We ran TASK on CrIBr2 (space group C2) (ferromagnetically ordered) and found that its net magnetic moment is 0.75 μB per atom.

We ran rVV10 on C8H18N2Te4 (space group C2/m) (pressure: 2 GPa) and found that its mean electron effective mass is 0.97 electron masses.

When TiFe5B2 (space group Immm) (constrained to the HfFe5B2 lattice) is calculated with DFT (PBEsol), the density of states within about 0.2 eV of the Fermi level is 0.692 states/eV per atom, the spin polarisation near the Fermi level is -22.19 % and the largest spin moment on one atom is 1.910 μB.

We ran DFT (PBEsol) on B27-titanium monoboride (+1.2% equibiaxial strain in (010)) and found that its volume is 10.6 Å³ per atom. Experiment gives unstrained TiB (Pnma) a volume of 10.67 Å³/atom (diffraction).

We ran DFT (PBEsol) on Mn2Ga3 (space group P-3m1) (ferromagnetically ordered) and found that its net magnetic moment is 0.64 μB per atom.

When CdSr2O3 (space group C2/m) is calculated with hybrid DFT (HSE06), the energy relative to the Immm order is 6.041 meV/atom.

When ZnPd2In (space group Fm-3m) is calculated with GAM, the density of states within about 0.2 eV of the Fermi level is 0.381 states/eV per atom, the mean Fermi velocity is 9.491 10⁵ m/s, the shear modulus (Hill average) is 39.23 GPa, the Young's modulus (Hill average) is 105.0 GPa, the elastic constant C11 is 126.6 GPa and the elastic constant C12 is 99.53 GPa.

When Cu2CoAl4 (space group P4/mmm) is calculated with hybrid DFT (HSE06), the bulk modulus is 128 GPa.

We ran DFT (r2SCAN) on CsK2TlCl4 (space group P2/m) (+0.5% equibiaxial strain in (010)) and found that its mean electron effective mass is 0.72 electron masses.

When NaF5 (space group I41/amd) (at 10 GPa) is calculated with DFT (r2SCAN), the volume is 10.7 Å³ per atom.

We ran hybrid DFT (HSE06) on AgAlSe2 (space group P-4m2) and found that its calculated band gap is 1.83 eV. Measurements on AgAlSe2 (chalcopyrite, I-42d) find a band gap of 2.55 eV.

When lithium fluorosilicate (Li2SiF6) (space group P321) (constrained to the Li2GeF6 lattice) is calculated with DFT (r2SCAN) (remark: doubtful: two programs disagree under PBEsol), the hole mass (harmonic mean over directions) is 5.237 m_e.

We ran DFT (r2SCAN) on Sr2CuZn2Sb3 (space group P63/mmc) (at 0.5 GPa) and found that its change in volume is -0.996 %.

When Sc3TiPd4 (space group I4/mmm) is calculated with PET-MAD-S 1.6 (machine-learned potential) (remark: without LO-TO splitting), the highest zone-center phonon frequency is 258 cm⁻¹.

When TiAlO3 (space group Pnma) (under biaxial strain of +4.5% in the (001) plane, other dimensions fixed) is calculated with WC, the calculated band gap is 0.00 eV.

We ran DFT (PBEsol) on Eu2MgZnAl6 (space group C222) (+1.5% equibiaxial strain in (100)) and found that its lattice constant a is 5.991 Å, its lattice constant b is 11.53 Å, its lattice constant c is 6.141 Å, its density is 4.351 g/cm³, its mean distance to the nearest neighbour is 2.737 Å and its shortest distance from Zn to its first shell of neighbours is 2.606 Å.